Calculated properties

According to DFT (PBEsol), ZrTaW$_{4}$N$_{6}$ [#156] (+1% equibiaxial strain in (0001)) has a density of states within about 0.4 eV of the Fermi level of 0.439 states/eV per atom and a mean in-plane stress, positive in tension of 6.089 GPa.
At the DFT-LDA level, PbCd$_{2}$SeTe$_{2}$ [#44] (external pressure of 6 GPa) shows a volume of 31.2 Å³ per atom.
According to GFN1-xTB (tight binding), Sn$_{2}$Si$_{6}$C$_{7}$Ge [#156] (+1.6% equibiaxial strain in (0001)) has a theoretical band gap of 0.00 eV.
According to DFT-LDA, ordered In$_{0.5}$Ga$_{0.5}$S [#160] has a hole mass (harmonic mean over directions) of 0.259 m_e, a shear modulus (Hill average) of 21.66 GPa, a Young's modulus (Hill average) of 54.51 GPa, an elastic constant C11 of 97.16 GPa and an elastic constant C12 of 30.24 GPa.
At the DFT (PBE) level, MoP [#194] shows a density of 7.255 g/cm³, a mean distance to the nearest neighbour of 2.462 Å, a lattice constant a of 3.229 Å, a lattice constant c of 6.435 Å and a mean distance from the P site to its 6 nearest neighbours of 2.462 Å. Experimentally, MoP (P-6m2) has a density of 7.34 g/cm³.
At the DFT (PBEsol) level, TiSi [Cmmm] (-1.5% biaxial strain in the (001) plane) shows a lowest optical phonon at the zone centre (negative if imaginary) of 154.7 cm⁻¹.
According to DFT (PBEsol), ordered Si$_{0.5}$Ge$_{0.5}$ [#11] (+1% equibiaxial strain in (001)) has a lowest optical phonon at the zone centre (negative if imaginary) of 79.64 cm⁻¹.
According to DFT (PBEsol), SnBi$_{2}$Te$_{4}$ [#119] has an energy of formation of -0.13 eV per atom. In the lab, SnBi2Te4 (R-3m) shows a formation enthalpy of -170.5 kJ/mol, or -0.2524 eV/atom (298 K, EMF).
According to DFT (PBE), AgCuIn$_{2}$Se$_{4}$ [#40] has a volume of 27.3 Å³ per atom.
According to r2SCAN meta-GGA, ordered InTe$_{0.25}$Se$_{0.25}$S$_{0.5}$ [#42] has an energy of formation of -0.50 eV per atom.
At the DFT-LDA level, CuCo6 [Cmcm] (remark: doubtful: it includes the strain energy of another functional's geometry) shows an energy of formation of 0.28 eV per atom.
According to DFT (PBEsol), Mg$_{3}$SeTe$_{2}$ [#156] has a mean electron mass of 0.20 electron masses.
According to DFT-LDA, Ba$_{2}$GaSbS$_{6}$ [#225] has a density of 4.722 g/cm³, a mean distance to the nearest neighbour of 2.607 Å, a lattice constant a of 9.748 Å and a mean distance from the Ga site to its 6 nearest neighbours of 2.384 Å.
According to PW91, IrCu [#123] has a density of states within about 0.2 eV of the Fermi level of 1.559 states/eV per atom and a mean Fermi velocity of 3.408 10⁵ m/s.
At the PET-OMAD-S (machine-learned potential) level, Cu3Ag3Sn2 [P4mm] shows a lowest optical phonon at the zone centre (negative if imaginary) of 42.85 cm⁻¹.
According to GFN1-xTB (tight binding), Cu (ε_[111] = +0.8%, uniaxial) has a volume of 14.0 Å³ per atom. Experiment gives unstrained Cu (Fm-3m) a volume of 11.81 Å³/atom (diffraction).
At the DFT (PBEsol) level, a two-dimensional crystal of ordered MoSe$_{0.5}$S$_{1.5}$ (+1.2% uniaxial strain along the shortest lattice vector) (remark: doubtful) shows an ionization potential of 5.59 eV.
At the rev-vdW-DF2 level, MoReSe4 [Cm] (-2.4% uniaxial strain along [100]) shows a lattice constant a of 12.91 Å, a lattice constant b of 3.268 Å, a lattice constant c of 5.742 Å, a density of 8.282 g/cm³, a mean distance to the nearest neighbour of 2.520 Å and a shortest distance from Re to its first shell of neighbours of 2.498 Å.
At the MACE-MPA-0 (machine-learned potential) level, TiNbCN [#123] shows a bulk modulus of 295 GPa.
At the GFN1-xTB (tight binding) level, ordered AlAs$_{0.875}$Sb$_{0.125}$ [#6] (ε_[010] = -1.2%, uniaxial) shows an energy relative to the unstrained cell of 0.714 meV/atom and a uniaxial stress, positive in tension of -0.909 GPa.
According to DFT (PBE), NiAs-type TiAs [#194] (NiAs-type input structure) has a bulk modulus of 116 GPa.
According to HSEsol, Ca2TiPbO6 [P4/mmm] has a theoretical smallest direct gap of 2.575 eV.
According to DFT (PBEsol), MnFePtCo$_{5}$ [#47] (ε_[001] = -3.6%, uniaxial) has a longest distance from Co to its first shell of neighbours of 2.640 Å and a mean transverse strain of 0.720 %.
According to MS2, Ge$_{2}$COS [#9] (+1.5% equibiaxial strain in (001)) has a hole mass (harmonic mean over directions) of 1.570 m_e.